According to PBEsol, Cd2Mg4S2Te3Se [Cm] has a cell volume per atom of 28.7 Å³ per atom.
According to PET-OMat-S (machine-learned potential), Ir2PtNi [I-4m2] has a cell volume per atom of 13.9 Å³ per atom.
According to SOGGA, disodium metasilicate [Cmc2_1] has a cell volume per atom of 12.9 Å³ per atom. In the lab, it shows a volume of 12.58 Å³/atom (diffraction).
According to PET-OMat-S (machine-learned potential), argutite (germanium oxide) has a cell volume per atom of 9.8 Å³ per atom. In experiments on it, the volume is 9.26 Å³/atom (diffraction).